First-principles data

When NiCu4 (C2/m) is calculated with DFT-LDA, the unit cell dimension a is 8.207 Å, the cell length b is 2.476 Å, the c is 6.066 Å, the theoretical density is 9.687 g/cm³, the ⟨d_NN⟩ is 2.459 Å and the angle β between the conventional lattice vectors a and c is 119.5 deg. When orthorhombic perovskite TiFeO3 (+1% biaxial strain in the (100) plane) is calculated with DFT (PBEsol) (remark: not the ground state), the unit cell dimension a is 5.149 Å, the cell length b is 7.477 Å, the c is 5.149 Å, the theoretical density is 5.083 g/cm³, the ⟨d_NN⟩ is 1.970 Å and the shortest O–X distance (X in the first shell) is 1.948 Å. Experiment gives unstrained TiFeO3 (ilmenite, R-3) a density of 4.7 g/cm³ (from specific gravity). When NaHZnP2O7 (P-1) (-1.5% uniaxial strain along [100]) is calculated with DFT (PBE), the unit cell dimension a is 6.490 Å, the cell length b is 6.675 Å, the c is 6.905 Å, the theoretical density is 3.211 g/cm³, the ⟨d_NN⟩ is 1.567 Å and the shortest Na–X distance (X in the first shell) is 2.372 Å. When tetragonal Ru2Si3 (P-4c2) is calculated with DFT (PBEsol), the unit cell dimension a is 5.550 Å, the c is 8.848 Å, the theoretical density is 6.980 g/cm³, the ⟨d_NN⟩ is 2.320 Å, the shortest Si–X distance (X in the first shell) is 2.297 Å and the largest Si–ligand distance in the first coordination shell is 2.420 Å. As measured, it has a = 5.52 Å (tetragonal) and a density of 6.83 g/cm³ (tetragonal). When monoclinic niobium ditelluride (at 6 GPa) is calculated with PBE+D3(BJ), the unit cell dimension a is 13.90 Å, the cell length b is 3.518 Å, the c is 8.899 Å, the theoretical density is 8.399 g/cm³, the ⟨d_NN⟩ is 2.711 Å and the shortest Te–X distance (X in the first shell) is 2.653 Å. As measured, NbTe2 (C2/m) has a = 19.39, b = 3.64, c = 9.38 Å (powder, X-ray diffraction, on the paper's own axes). As measured, NbTe2 (monoclinic, distorted octahedral, C2/m) at ambient pressure has a density of 7.37 g/cm³. When Mo4Se3Te5 (Pm) (-2% biaxial strain in the (001) plane) is calculated with PBE+D3(BJ), the unit cell dimension a is 6.097 Å, the cell length b is 3.307 Å, the c is 13.47 Å, the theoretical density is 7.742 g/cm³, the ⟨d_NN⟩ is 2.613 Å and the shortest Te–X distance (X in the first shell) is 2.686 Å. When Al12As9SbP2 (Pm) is calculated with DFT (PBE), the unit cell dimension a is 7.014 Å, the cell length b is 8.112 Å, the c is 9.922 Å, the theoretical density is 3.476 g/cm³, the ⟨d_NN⟩ is 2.453 Å and the angle β between the conventional lattice vectors a and c is 90.07 deg. When AlB7P8 (P-6m2) (at 3 GPa) is calculated with PBE+D3(BJ), the unit cell dimension a is 6.553 Å, the c is 6.402 Å, the theoretical density is 2.444 g/cm³, the ⟨d_NN⟩ is 1.871 Å, the shortest B–X distance (X in the first shell) is 1.806 Å and the largest B–ligand distance in the first coordination shell is 1.892 Å. When InGa3P3As (Cm) is calculated with DFT (PBE), the unit cell dimension a is 13.28 Å, the cell length b is 4.009 Å, the c is 6.973 Å, the theoretical density is 4.467 g/cm³, the ⟨d_NN⟩ is 2.416 Å and the angle β between the conventional lattice vectors a and c is 99.89 deg. When Ge4STe3 (Pm) (+4.5% biaxial strain in the (010) plane) is calculated with r²SCAN+rVV10, the unit cell dimension a is 4.504 Å, the cell length b is 4.007 Å, the c is 12.44 Å, the theoretical density is 5.243 g/cm³, the ⟨d_NN⟩ is 2.651 Å and the shortest S–X distance (X in the first shell) is 2.414 Å. When Sr2ZrGeO6 (Fm-3m) is calculated with DFT (PBEsol), the unit cell dimension a is 7.914 Å, the theoretical density is 5.830 g/cm³ and the ⟨d_NN⟩ is 2.093 Å. When CdZnSiO4 (Imma) is calculated with DFT (PBEsol), the unit cell dimension a is 5.846 Å, the cell length b is 5.929 Å, the c is 8.869 Å, the theoretical density is 5.831 g/cm³ and the ⟨d_NN⟩ is 1.890 Å.